With r2SCAN+rVV10, we obtain for AsCa₃N (Pnma, no. 62) an average volume per atom of 21.1 Å³ per atom. As measured, AsCa3N (Pnma) has a volume of 21.45 Å³/atom (diffraction).
With r2SCAN+rVV10, we obtain for As₁₀Cs₁₃In₆Nb₂ (P1̄, no. 2) an average volume per atom of 37.1 Å³ per atom. When it is measured, the volume is 36.84 Å³/atom (293 K, diffraction).
With r2SCAN+rVV10, we obtain for Cu₂HgS₄Si (Pmn2₁, no. 31) an average volume per atom of 19.0 Å³ per atom.
Calculations on La₄NiO₁₈Si₅ (Pm, no. 6) with r²SCAN yield an average volume per atom of 14.2 Å³ per atom.